compound & symmetry & system & method & remark & result & measured \\
\hline
Fe3Al & Fm-3m & +2% biaxial strain in the (001) plane & MEAM (force field) & - & strain-induced change in total energy 6.773 meV per atom; half-trace of the in-plane stress tensor (compression negative) 4.529 GPa & - \\
AlSbF$_{6}$ & C2/m & - & LDA & doubtful: it includes the strain energy of another functional's geometry & ΔH$_{f}$ -3.06 eV/atom & - \\
Ca$_{2}$IrZnC & P4/mmm & - & PBEsol & - & atomic volume 19.3 Å^3/atom & - \\
HfGeTe & P4/nmm & - & AM05 & - & calculated bandgap energy 0.00 eV & - \\
Nb$_{4}$Co$_{3}$Ir & I4/mmm & - & HSE06 & - & lowest zone-center optical phonon frequency (negative if imaginary) -32.91 cm-1 & - \\
NaAgLiSb & P63mc & +1% biaxial strain in the (0001) plane & r²SCAN & without LO-TO splitting & highest optical phonon frequency at Γ 314 cm-1 & - \\
Al4Se3S & Cm & - & r2SCAN+D3(BJ) & without LO-TO splitting & highest optical phonon frequency at Γ 474 cm-1 & - \\
K$_{2}$Li$_{4}$BiAs & Pmm2 & - & HSE06 & - & calculated bandgap energy 0.83 eV & - \\
Ra$_{2}$AsI & R$\bar{3}$m & - & PBEsol & - & electron effective mass m* 0.44 m_0 & - \\
Ni2SmP2 & #69 & +3% (001) biaxial strain & SevenNet-l3i5 (machine-learned potential) & - & strain-induced change in total energy 15.40 meV per atom; half-trace of the in-plane stress tensor (compression negative) 5.584 GPa & - \\
K$_{4}$Cu$_{4}$SeS$_{3}$ & Imm2 & - & HSE06 & - & lattice parameter a 4.054 angstrom; b lattice parameter 19.11 angstrom; cell parameter along the c axis 7.027 angstrom; mass per unit volume 3.574 g/cc; average nearest-neighbour interatomic distance 2.651 angstrom; shortest Cu–neighbor distance in the first coordination shell 2.260 angstrom & - \\
Hf$_{4}$InSnN$_{2}$ & P$\bar{6}$m2 & - & r²SCAN & - & 300 K lattice-scattering resistivity in the basal plane 19.96 μΩ cm; c-axis ρ$_{e}$-ph at 300 K 57.28 μΩ cm; electron-phonon interaction constant lambda 0.467; electron mean free path λ (300 K) 6.124 nm & - \\
Ag$_{2}$PtCuAl$_{2}$ & C2 & - & PET-OMat-S (machine-learned potential) & without LO-TO splitting & highest optical phonon frequency at Γ 434 cm-1 & - \\
CO$_{2}$ & C2/c & - & r2SCAN+D3(BJ) & - & lowest zone-center optical phonon frequency (negative if imaginary) -39.51 cm-1 & - \\
Co6Zn3Si2Ge & Cmmm & - & r²SCAN & - & atomic volume 11.0 Å^3/atom & - \\
Al$_{3}$P$_{2}$As & C222 & under 1.5 GPa pressure & r²SCAN & without LO-TO splitting & highest optical phonon frequency at Γ 455 cm-1 & - \\
Ti$_{2}$Mo$_{2}$C$_{3}$ & C2/m & +2.25% biaxial strain parallel to (001) & PBEsol & - & density of states N(E) averaged over approximately E$_{F}$ ± 0.2 eV 0.401 states/eV per atom; strain-induced change in total energy 16.88 meV per atom; half-trace of the in-plane stress tensor (compression negative) 10.25 GPa & - \\
Hf$_{4}$CF$_{3}$ & Pm$\bar{3}$m & - & HSE06 & - & calculated bandgap energy 0.00 eV & - \\
SrFe$_{2}$O$_{6}$ & P$\bar{3}$1m & at the lattice parameters of SrRu$_{2}$O$_{6}$ & r²SCAN & - & highest spin magnetic moment among all atomic sites 2.627 Bohr magnetons & - \\
MnCo$_{2}$Sn & Fm$\bar{3}$m & +3% biaxial strain parallel to (001) & HSE06 & - & calculated bandgap energy 0.00 eV & - \\
InGaAlAs$_{3}$ & P3m1 & -3% strain applied along the [0001] axis & PBEsol & - & strain-induced change in total energy 7.976 meV per atom; applied uniaxial stress (σ > 0 for tension) -3.420 GPa & - \\
LaYHgZn & F$\bar{4}$3m & - & PBEsol & - & density of states N(E) averaged over approximately E$_{F}$ ± 0.2 eV 1.324 states/eV per atom; mean Fermi velocity ⟨v$_{F}$⟩ 2.294 10⁵ m/s & - \\
YZrZn$_{2}$ & P4/mmm & - & MS1 & - & calculated bandgap energy 0.00 eV & - \\
SnSe$_{2}$ & R$\bar{3}$m & under 4.5 GPa pressure & rVV10 & - & atomic volume 24.9 Å^3/atom & SnSe2 (P-3m1) at ambient pressure: volume 25.73 Å³/atom (diffraction) \\
Hg2GeSiAs4 & I-42m & - & LDA & - & lowest zone-center optical phonon frequency (negative if imaginary) 20.21 cm-1 & - \\
Ag$_{2}$TeI$_{6}$ & R$\bar{3}$ & - & optB88-vdW & - & ΔH$_{f}$ -0.54 eV/atom & - \\
Na$_{3}$SbS$_{4}$ & P$\bar{4}$3m & - & PET-OMAD-S (machine-learned potential) & - & modulus of rigidity (Hill average) 13.13 GPa; E$_{Hill}$ 33.19 GPa; elastic tensor component C$_{11}$ 36.99 GPa; elastic tensor component C$_{12}$ 16.61 GPa; elastic tensor component C$_{44}$ 15.56 GPa; VRH Poisson's ratio 0.264 & - \\
Cu$_{2}$HfS$_{3}$ & P2$_{1}$/m & - & PET-OMat-S (machine-learned potential) & - & modulus of rigidity (Hill average) 29.03 GPa; E$_{Hill}$ 75.14 GPa; VRH Poisson's ratio 0.294; longitudinal sound speed in the polycrystalline material 4.141 km s⁻¹; transverse wave speed c$_{T}$ in a polycrystalline solid 2.235 km s⁻¹; Debye temperature (elastic) 277.7 K & - \\
La$_{2}$Au & R$\bar{3}$m & - & PET-OMat-S (machine-learned potential) & without LO-TO splitting & highest optical phonon frequency at Γ 106 cm-1 & - \\
TaWMoN$_{3}$ & R3 & - & r2SCAN+D3(BJ)-ATM & - & ΔH$_{f}$ -0.69 eV/atom & - \\
PbSn2ZnSe4 & Cm & - & LDA & - & ΔH$_{f}$ -0.45 eV/atom & - \\
PtAu$_{2}$ & C2/m & - & HSE06 & without LO-TO splitting & highest optical phonon frequency at Γ 160 cm-1 & - \\